First-principles data

| crystal | space group | case | functional | remark | result | experiment |
|---|---|---|---|---|---|---|
| Na$_{2}$F | P-3m1, no. 164 | - | PET-OMat-S (machine-learned potential) | - | lowest q = 0 optical phonon frequency ν$_{opt}$ (minus sign if imaginary) 111.9 cm^-1 | - |
| Ba$_{2}$ZrTiO$_{6}$ | P4mm, no. 99 | +3% isotropic strain within the (110) plane | PBE | - | strain perpendicular to the (110) plane -1.751 % | - |
| Sn$_{6}$N | P-31c, no. 163 | - | GFN1-xTB (tight binding) | - | lowest q = 0 optical phonon frequency ν$_{opt}$ (minus sign if imaginary) 77.67 cm^-1 | - |
| molybdenum ditelluride (MoTe$_{2}$) | - | nanosheet, biaxial in-plane strain ε = +0.8% | PBE | - | D(E) averaged from about 0.2 eV below to about 0.2 eV above E$_{F}$ 0.237 states/eV per atom | - |
| AgCrTe$_{2}$ | R3m, no. 160 | +2% isotropic strain within the (0001) plane | PBE | - | lattice parameter a 4.193 Å; c-axis lattice parameter 21.33 Å; ρ 6.368 g/cc; average nearest-neighbor distance ⟨d$_{NN}$⟩ 2.758 Å; shortest Ag–neighbor distance in the first coordination shell 2.718 Å; maximum first-shell bond length around silver 3.045 Å | - |
| aluminum arsenide (AlAs) | Pa-3, no. 205 | - | PBE | - | Poisson's ratio (Voigt–Reuss–Hill average) 0.234; Vickers hardness H$_{V}$ from an empirical formula 6.403 GPa; aggregate compressional wave velocity V$_{P}$ 5.589 km/s; v$_{t}$ (polycrystal) 3.294 km/s; Debye temperature from elastic constants 389.9 K | AlAs (F-43m): Knoop hardness = 5 GPa, longitudinal speed of sound = 5.7 km/s (approximate, derived from GaAs/AlAs superlattice line frequencies with elastic model, along growth axis, Raman folded acoustic phonons); AlAs (cubic, F-43m): Debye temperature = 417 K (300 K); AlAs (zincblende, F-43m): Poisson's ratio = 0.3 |
| ScTaO4 | P-4m2 | - | r²SCAN | doubtful: it includes the strain energy of another functional's geometry | formation energy from the elements -3.36 eV atom⁻¹ | - |
| Ta$_{2}$WMoSe$_{8}$ | P3m1, no. 156 | -3% isotropic strain within the (0001) plane | PBE+D3(BJ) | - | lattice parameter a 3.253 Å; c-axis lattice parameter 25.61 Å; ρ 9.011 g/cc; average nearest-neighbor distance ⟨d$_{NN}$⟩ 2.545 Å; shortest Ta–neighbor distance in the first coordination shell 2.564 Å; maximum first-shell bond length around tantalum 2.565 Å | - |
| SnGeO4 | - | sheet, +1.6% uniaxial strain along a shortest lattice vector | PBEsol | - | electron affinity χ 5.54 eV | - |
| Sn$_{7}$CuO$_{8}$ | Cm, no. 8 | - | LDA+U | - | total magnetic moment per atom 0.06 Bohr magnetons per atom | - |
| cubic potassium hexachlorotellurate | - | under 4 GPa | r²SCAN | - | directionally averaged hole effective mass (harmonic mean) 1.356 m0 | - |
| SnGeSi$_{8}$ | R3m, no. 160 | biaxially strained by +1.5% in the (0001) plane, cell otherwise fixed | PET-OMAD-S (machine-learned potential) | - | strain energy 5.611 meV/atom; avg. in-plane stress (+ = tension) 2.684 GPa | - |
| AgTiCo6C2 | P4/mmm | on the lattice of MgTiCo6C2 | PBE | - | total magnetic moment per atom 0.14 Bohr magnetons per atom | - |
| wurtzite copper(I) chloride | - | - | PBE+D3(BJ) | - | atomic volume 19.0 Å³ per atom | volume = 21.25 Å³/atom (diffraction) |
| KCuVN$_{2}$ | P-4m2, no. 115 | -1% [110] uniaxial strain | PBEsol | - | mean transverse strain ε$_{trans}$ 0.115 % | - |
| Al$_{2}$AsSb | P-4m2, no. 115 | - | revPBE | - | CBM effective mass 0.11 m0 | - |